Simulation summary

## ordered Ta0.5Nb0.5As0.5P0.5 (Imm2)
rev-vdW-DF2 results
mean density of states in a window of roughly ±0.2 eV centred on EF: 0.153 states/eV per atom
mean Fermi speed: 3.279 10⁵ m/s

## KSrCO3F (P-6m2), +4.5% axial strain in the [0001] direction
DFT (PBEsol) results
average electron effective mass: 0.61 m_e

## ordered Sn0.25Si0.75 (P3m1), pressure: 1.5 GPa
r2SCAN meta-GGA results
volume: 22.9 Å^3/atom

## PtNiGeSi (P21/m)
PET-OMat-S (machine-learned potential) results
Voigt–Reuss–Hill shear modulus: 57.01 GPa
E_VRH: 150.8 GPa

## ZrNbN2 (P-6m2), +3% biaxial (0001) strain at constant perpendicular cell length
DFT (PBE) results
mean nearest-neighbour distance: 2.279 Å
shortest Nb–neighbor distance in the first coordination shell: 2.262 Å
first-shell Nb bond distance (max.): 2.262 Å

## V3Se4S2, freestanding sheet, using the Sn3Se4S2 cell parameters
r2SCAN meta-GGA results
calculated bandgap energy: 0.00 eV

## ordered Mg0.5Cd0.5Al2O4 (F-43m)
r2SCAN meta-GGA results
calculated lowest direct band-gap energy E_dir: 4.332 eV

## TaW2MoSe8 (Pmm2), (010)-plane biaxial strain: +2%
PBE+D3(BJ) results
strain energy: 10.55 meV per atom
mean in-plane stress (negative in compression): 4.144 GPa

## Sr2TiMnO6 (P4/mmm), at 8 GPa
DFT (PBE) results
remark: not the ground state; doubtful
mean density of states in a window of roughly ±0.2 eV centred on EF: 0.087 states/eV per atom
electron spin polarization in an energy window around EF: 88.26 %

## Li2InPb (Fm-3m), +1% biaxial strain in the (001) plane
DFT (PBEsol) results
calculated bandgap energy: 0.00 eV

## Au3Pd2Cu2Al2 (P3m1), +1.5% axial strain in the [0001] direction
rSCAN results
calculated bandgap energy: 0.00 eV

## BaPbZr2O6 (Pmm2), pressure: 2.5 GPa
DFT (PBE) results
average electron effective mass: 0.68 m_e

## SnSSe, sheet
HSE06@PBE results
E_vac − E_CBM: 5.05 eV

## CuGe4Se2Te3 (Cm)
LAK results
mean density of states in a window of roughly ±0.2 eV centred on EF: 0.338 states/eV per atom

## ordered Sn0.5Ge0.5S2 (Cmmm)
MACE-MPA-0 (machine-learned potential) results
E_form: -0.07 eV/atom

## ordered PbZr0.5Hf0.5O3 (P4mm)
RPBE results
volume: 15.2 Å^3/atom

## Sn2Ge2C (Cm)
RPBE results
remark: doubtful
mean density of states in a window of roughly ±0.2 eV centred on EF: 0.097 states/eV per atom

## fluorite-type SnO2 (Fm-3m)
r2SCAN meta-GGA results
remark: doubtful: it includes the strain energy of another functional's geometry
E_form: -1.62 eV/atom
measured: SnO2 (cassiterite, P42/mnm): formation enthalpy = -581 kJ/mol, or -2.01 eV/atom (298 K)

## TmEuPd2Ge4 (Immm)
PBE+U results
lattice parameter a: 4.440 Å
unit-cell edge length b: 8.909 Å
cell parameter along the c axis: 16.43 Å

## AlBNP (P3m1), pressure: 5 GPa
PET-OMAD-S+D3(BJ) (machine-learned potential) results
single-crystal elastic constant C44: 64.67 GPa

## double perovskite LiLa2RuO6
MACE-MPA-0 (machine-learned potential) results
remark: not the ground state
volume: 12.6 Å^3/atom
measured: volume = 12.20 Å³/atom (diffraction)

## TaSi3C4 (Pm), at 3 GPa
r2SCAN meta-GGA results
mean density of states in a window of roughly ±0.2 eV centred on EF: 0.266 states/eV per atom

## Na2PdC2 (P-3m1), +2% biaxial strain in the (0001) plane, other dimensions held
DFT (PBEsol) results
mean nearest-neighbour distance: 1.973 Å
shortest Pd–neighbor distance in the first coordination shell: 1.970 Å
first-shell Pd bond distance (max.): 1.970 Å

## rutile GeO2 (P42/mnm), -1% biaxial strain in the (001) plane
rigid-ion Morse (force field) results
strain energy: 3.064 meV per atom
mean in-plane stress (negative in compression): -5.318 GPa

## GeSe (P63mc)
DFT-LDA results
E_form: -0.07 eV/atom
measured: GeSe (Pnma): formation enthalpy = -50.3 kJ/mol (298.15 K)

## cubic zirconium(III) nitride, +1.5% axial strain in the [001] direction
DFT (PBEsol) results
remark: without LO-TO splitting
maximum zone-center phonon frequency (no LO-TO splitting): 505 1/cm

## MoWN2 (P3m1)
DFT (PBE) results
mean density of states in a window of roughly ±0.4 eV centred on EF: 0.460 states/eV per atom
ΔE relative to the P-6m2 ordered structure (12% unlike pairs): -1.409 meV per atom

## ordered Sn0.5Ge0.5O2 (Cmmm), [010]–[001] shear strain: +0.75%
GW (G0W0@PBE) results
calculated bandgap energy: 2.09 eV

## GaBP2 (P3m1), (0001)-plane biaxial strain: -1%
DFT (PBEsol) results
strain energy: 2.568 meV per atom
mean in-plane stress (negative in compression): -2.690 GPa

## TiTa (P3m1)
EAM (force field) results
volume: 17.8 Å^3/atom

## La2ScAlO6 (P-6m2)
DFT (PBE) results
E_form: -3.29 eV/atom

## TaNb3Mo2 (P-3m1)
DFT (PBEsol) results
lattice parameter a: 4.566 Å
cell parameter along the c axis: 5.532 Å
density: 10.83 g/cc
mean nearest-neighbour distance: 2.753 Å
shortest Nb–neighbor distance in the first coordination shell: 2.747 Å
first-shell Nb bond distance (max.): 2.805 Å